First-principles data

As measured, unstrained AuCu3 (Pm-3m) has a volume of 13.08 Å³/atom (diffraction). At the EAM (force field) level, AuCu3 (I4/mmm) (+1.5% uniaxial strain along [001]) shows a volume of 13 Å³ per atom.